Calculated properties

crystal & space group & theory & formation energy from the elements [eV per atom] & experiment \\
\hline
TlCl$_{2}$ & I4$_{1}$/a & r2SCAN+rVV10 & -1.04 & - \\
NaCl-type LaSb & - & r2SCAN+rVV10 & -1.52 & formation enthalpy -261.1 kJ/mol (300 K, direct-reaction isoperibol calorimetry) \\
NiCaOTe & P2$_{1}$/m & r2SCAN & -1.51 & - \\
Ta$_{2}$O$_{5}$ & Pmmn & r2SCAN & -3.08 & Ta2O5 (phase not stated): formation enthalpy -488.8 kcal/mol (298 K, combustion calorimetry) \\
Ca$_{2}$O$_{2}$F$_{2}$ & C2/m & r2SCAN & -3.20 & - \\
YSF & P63/mmc & r2SCAN & -3.31 & - \\
Mg6Se5S & C2/m & r2SCAN & -1.49 & - \\
CdCu$_{2}$GeSe$_{2}$S$_{2}$ & Fmm2 & r2SCAN & -0.46 & - \\